Calculated properties

Crystal, Space group, Functional, Result, observed
Rb2CaZn2Si2H10, No. 2, DFT-HSE06, computed least direct gap 3.73 eV, -
Ba3Zr2TiO9, No. 164, DFT-HSE06, computed least direct gap 4.29 eV; computed band gap with spin-orbit coupling 4.07 eV; density 6.24 g/cm³; energy above competing phases 4 meV/atom, -
SrCa3O4, Pm-3m, DFT-HSE06, computed least direct gap 5.02 eV, -
rutile hafnium oxide, No. 136, DFT-HSE06, computed least direct gap 5.65 eV; density 9.26 g/cm³; energy above competing phases 33 meV/atom, "HfO2 (monoclinic, P21/c): smallest direct gap = 5.61 eV (powder, 300 K, diffuse reflectance); HfO2 (tetragonal, P42/nmc): density = 10 g/cm³ (high-temperature form)"
B3ON2F, Pnma, DFT-HSE06, computed least direct gap 6.68 eV, -
SbSe2, C2/m, DFT-HSE06, computed least direct gap 1.33 eV; computed band gap with spin-orbit coupling 1.17 eV, -
Ga2W3Mo3Te6, No. 174, DFT-HSE06, computed least direct gap 0.53 eV, -
YMoB4, No. 55, DFT-HSE06, computed least direct gap 0.64 eV; computed band gap with spin-orbit coupling 0.52 eV, band gap = 0.28 eV (resistivity vs temperature)